First-principles data

| formula | space group | case | method | cell volume per atom [Å^3/atom] | measured |
|---|---|---|---|---|---|
| K2Mn3S4 | Cm | - | r²SCAN | 23 | - |
| B2O3 | Cm, no. 8 | - | r2SCAN+rVV10 | 10 | B2O3 (P3121): volume = 9.05 Å³/atom (diffraction) |
| NaAs2F7 | Pmmn | - | r2SCAN+rVV10 | 14 | - |
| Na3V2Te2O12 | P1, no. 1 | - | r²SCAN | 14 | - |
| CsMnO3 | Pbcm, no. 57 | - | r²SCAN | 19 | - |
| EuAgP | P63/mmc | - | r²SCAN | 22 | volume = 22.46 Å³/atom (diffraction) |
| ordered KBr0.5Cl0.5 | R-3m, no. 166 | - | HSEsol | 33 | - |
| Hf4Ta3N8 | R3m | no spin | r²SCAN | 12 | - |